Computed values

* Ti₂CoRuSi₂ (R3m): SevenNet-0 (machine-learned potential) (remark: doubtful: it relaxed to a cell whose proportions differ from the given one's by over 8%) compression modulus 173 GPa
* Ba₂Mg₄CoPt (Pm): DFT (PBEsol) enthalpy of formation -0.20 eV atom⁻¹
* Hf₂PdSi₂ (C2/m): r2SCAN meta-GGA enthalpy of formation -0.89 eV atom⁻¹
* monoclinic copper germanium sulfide, strained +3.38% in shear between [001] and [010]: HLE17 calculated direct gap E_g,dir 0.756 eV [measured: unstrained Cu2GeS3 (Cc): band gap 1.65 eV (powder, 295 K, quantum-efficiency edge)]
* Cd₃SnTe₃S (Cm), with the lattice vectors of Pb₃SnTe₃S: DFT (PBEsol) average electron effective mass 0.11 mₑ
* Rb₂CaF₂I₂ (I4/mmm): r2SCAN meta-GGA Debye characteristic temperature from elastic data 196.6 K
* KAuCdS2 (P2/c): HSE06 hybrid DFT calculated direct gap E_g,dir 3.481 eV, hole effective mass (harmonic mean over directions) 0.911 mₑ
* CaLa₂MnO₆ (R-3): B3LYP magnetic moment per atom 0.30 Bohr magnetons per atom
* VSnPtSe₆ (Cm), AFM, alternating (010) planes: rVV10 mean atomic volume 23.4 Å^3/atom
* Pb₂GaNbO₆ (Fm-3m): HSE06 hybrid DFT average electron effective mass 0.27 mₑ
* MgCdHg₂Se₄ (I-42m), +3% biaxial strain parallel to (110): HSE06 hybrid DFT ε_⊥ (normal to the (110) plane) -2.593 %
* CuAu-ordered InGaP₂, +2.4% biaxial strain parallel to (001): DFT-LDA calculated E_g 0.67 eV [measured: unstrained Ga0.5In0.5P (alloy, F-43m): band gap 1.85 eV (direct)]
* Pb₄Sn₂S₃Se₃ (Cm), -1.5% biaxial strain parallel to (100): PET-OMAD-S (machine-learned potential) mean atomic volume 26.2 Å^3/atom
* CoPd₃Ni₄ (I4/mmm): RPA@PBEsol (remark: doubtful: it includes the strain energy of another functional's geometry) enthalpy of formation -0.01 eV atom⁻¹
* Ti2HfC (P63/mmc): HSE06 hybrid DFT enthalpy of formation -0.53 eV atom⁻¹
* lithium potassium molybdate (KLiMoO₄) (I-4): HSE06 hybrid DFT enthalpy of formation -2.15 eV atom⁻¹